Simulation summary

crystal	symmetry	case	experiment	method	result
Y5ScZn6	Immm	-	-	DFT (r2SCAN)	crystal density 5.566 g/cm^3; mean NN distance 2.987 angstrom; unit cell dimension a 4.987 angstrom; lattice parameter b 7.035 angstrom; c lattice constant 15.00 angstrom; mean bond length between the Sc site and its 8 nearest neighbours 2.948 angstrom
ordered Zr0.5Ti2.5S4	Cmmm	-	-	DFT (r2SCAN)	crystal density 4.057 g/cm^3; mean NN distance 2.456 angstrom; unit cell dimension a 7.012 angstrom; lattice parameter b 9.751 angstrom; c lattice constant 7.028 angstrom; average distance from the S site to its first coordination shell 2.482 angstrom
Fe6Co3PdNi2	P4/mmm	-	-	DFT (PBEsol)	crystal density 8.983 g/cm^3; mean NN distance 2.446 angstrom; unit cell dimension a 2.638 angstrom; c lattice constant 19.54 angstrom; mean bond length between the Co site and its 12 nearest neighbours 2.492 angstrom
ZrTeBrI	R3m	-	-	r²SCAN+D3(BJ)	crystal density 5.368 g/cm^3; mean NN distance 2.966 angstrom; unit cell dimension a 4.599 angstrom; c lattice constant 21.56 angstrom; mean bond length between the Br site and its 3 nearest neighbours 2.660 angstrom
NbVTi2O8	C222	-	-	DFT (r2SCAN)	crystal density 4.296 g/cm^3; mean NN distance 1.952 angstrom; unit cell dimension a 5.422 angstrom; lattice parameter b 9.667 angstrom; c lattice constant 5.422 angstrom; mean bond length between the V site and its 6 nearest neighbours 1.989 angstrom
MoGa	I41/amd	-	-	DFT (PBEsol)	crystal density 9.060 g/cm^3; mean NN distance 2.518 angstrom; unit cell dimension a 3.558 angstrom; c lattice constant 19.19 angstrom; mean bond length between the Mo site and its 9 nearest neighbours 2.782 angstrom
In3GaP2As2	Cmm2	-	-	hybrid DFT (HSE06)	crystal density 5.067 g/cm^3; mean NN distance 2.489 angstrom
Sr2CN2Cl2	P-3m1	-	-	hybrid DFT (HSE06)	crystal density 2.766 g/cm^3; mean NN distance 2.116 angstrom; unit cell dimension a 4.186 angstrom; mean bond length between the Cl site and its 10 nearest neighbours 3.620 angstrom
C15 HfW2	Fd-3m	-	density 17.03 g/cm³ (Cu2Mg type), a = 7.599 Å (diffraction)	DFT (PBEsol)	crystal density 16.91 g/cm^3; mean NN distance 2.820 angstrom; unit cell dimension a 7.542 angstrom; mean bond length between the W site and its 6 nearest neighbours 2.667 angstrom
TaCo4Ge5	P4/mmm	-	-	DFT (r2SCAN)	crystal density 9.935 g/cm^3; mean NN distance 2.530 angstrom; unit cell dimension a 2.907 angstrom; c lattice constant 15.42 angstrom; average distance from the Ge site to its first coordination shell 2.513 angstrom
La2TaNbO8	Pnc2	at 12 GPa	-	DFT (r2SCAN)	crystal density 6.986 g/cm^3; mean NN distance 1.958 angstrom; mean bond length between the La site and its 6 nearest neighbours 2.407 angstrom
C10H2F4O2Te	P-1	-	-	HSE06+D3	crystal density 2.442 g/cm^3; mean NN distance 1.325 angstrom; unit cell dimension a 5.754 angstrom; lattice parameter b 9.229 angstrom; c lattice constant 10.65 angstrom; mean bond length between the Te site and its 2 nearest neighbours 2.045 angstrom
Li5SbO5	C2/m	-	a = 9.724, b = 3.984, c = 5.792 Å (powder neutron diffraction, on the paper's own axes)	hybrid DFT (HSE06)	crystal density 3.698 g/cm^3; mean NN distance 1.963 angstrom; unit cell dimension a 9.690 angstrom; lattice parameter b 3.999 angstrom; c lattice constant 5.793 angstrom; β (conventional cell) 108.9 degrees
CH4N2Se	Pnma	-	-	HSE06+D3	crystal density 2.095 g/cm^3; mean NN distance 1.160 angstrom; unit cell dimension a 7.743 angstrom; lattice parameter b 8.827 angstrom; c lattice constant 5.706 angstrom; average distance from the Se site to its first coordination shell 1.869 angstrom
Ba3Ti2O7	Imm2	-	-	DFT (PBEsol)	crystal density 6.075 g/cm^3; mean NN distance 2.138 angstrom; unit cell dimension a 3.981 angstrom; lattice parameter b 21.18 angstrom; c lattice constant 4.017 angstrom; average distance from the Ba site to its first coordination shell 2.772 angstrom
NiGaSe2	Amm2	-	-	DFT (r2SCAN)	crystal density 5.704 g/cm^3; mean NN distance 2.353 angstrom; unit cell dimension a 7.780 angstrom; lattice parameter b 7.806 angstrom; c lattice constant 10.98 angstrom